| Compound | Space group | System | Functional | Remark | Result | expt. |
|---|---|---|---|---|---|---|
| Sn4C3Ge | P-43m, no. 215 | - | PBE+D3(BJ) | without LO-TO splitting | highest zone-center phonon 505 cm-1 | - |
| Ga3AsSb2 | P3m1, no. 156 | - | PBE+D3 | - | volume 28 Å³/atom | - |
| barium zirconate (BaZrO3) | I4/mcm, no. 140 | - | PET-MAD-S 1.6+D3(BJ) (machine-learned potential) | - | volume 15 Å³/atom | BaZrO3 (Pm-3m): volume 14.73 Å³/atom (diffraction) |
| TaNbP2 | P4/mmm | - | PET-MAD-S 1.6 (machine-learned potential) | - | elastic constant C11 207.8 GPa; elastic constant C12 232.6 GPa; elastic constant C13 75.51 GPa; elastic constant C33 366.2 GPa; elastic constant C44 -7.39 GPa | - |
| iron cobalt tungsten oxide FeCoW2O8 | P2, no. 3 | - | MACE-MPA-0 (machine-learned potential) | - | shear modulus (Hill average) 48.41 GPa; Young's modulus (Hill average) 129.7 GPa | - |
| scandium gallium aluminum nitride ScGa2AlN4 | Cmmm, no. 65 | - | DFT-PBEsol | - | computed band gap 0.4 eV | - |
| copper indium aluminum oxide CuIn2Al3O8 | Cm, no. 8 | - | DFT-PBE | - | density of states within about 0.4 eV of the Fermi level 0.114 states/eV per atom; spin polarisation near the Fermi level -22.20 %; largest spin moment on one atom 0.090 μB | - |
| ZrIr4Hg | F-43m | - | PET-OMat-S (machine-learned potential) | without LO-TO splitting | highest zone-center phonon 254 cm-1 | - |
| lutetium zinc lead carbide Lu6ZnPbC2 | P4/mmm, no. 123 | - | PET-MAD-S 1.6 (machine-learned potential) | without LO-TO splitting | highest zone-center phonon 539 cm-1 | - |
| titanium dioxide (TiO2) | P6422, no. 181 | - | DFT (LDA) | - | electron effective mass 1.11 m_e | TiO2 (anatase, I41/amd): electron mass 1 m_e (approximate) |
| ZrGeO4 | I-4m2 | - | DFT-PBEsol | - | volume 12 Å³/atom | ZrGeO4 (I41/a): volume 10.41 Å³/atom (diffraction) |
| wurtzite CdTe | P63mc | -0.5% uniaxial strain along [1-100] | PBE0@PBE | - | computed band gap 2.2 eV | CdTe (P63mc): band gap 1.47 eV (film, UV-Vis absorption) |